DFT results

* rhombohedral AlGaSb2 in R3m, pressurized to 3 GPa: RPBE calculated band gap 0.8 eV
* rhombohedral K2ClBr in R-3m, +1.5% equibiaxial strain in (0001): SCAN calculated band gap 5.3 eV
* Li2GeO3 in Cmc21, -2.4% biaxial strain in the (001) plane: PBEsol+D3 calculated band gap 3.7 eV; vs measured: unstrained Li2GeO3 (Cmc21): optical gap = 6.0 eV
* ScInO3 in Cm: DFT (PBEsol) calculated band gap 2.6 eV
* Sc2Y2Al3N7 in Cm: DFT (PBEsol) calculated band gap 0.9 eV
* tetragonal HZO (HfZrO4) in P-4m2, uniaxially strained by +2.4% along [001]: HSE06@PBE calculated band gap 6.4 eV
* hexagonal Ge3Hf3N8 in P-6: rev-vdW-DF2 calculated band gap 1.6 eV
* InGaSe2 in P3m1, -1.5% uniaxial strain along [11-20]: HSE06@PBE calculated band gap 1.1 eV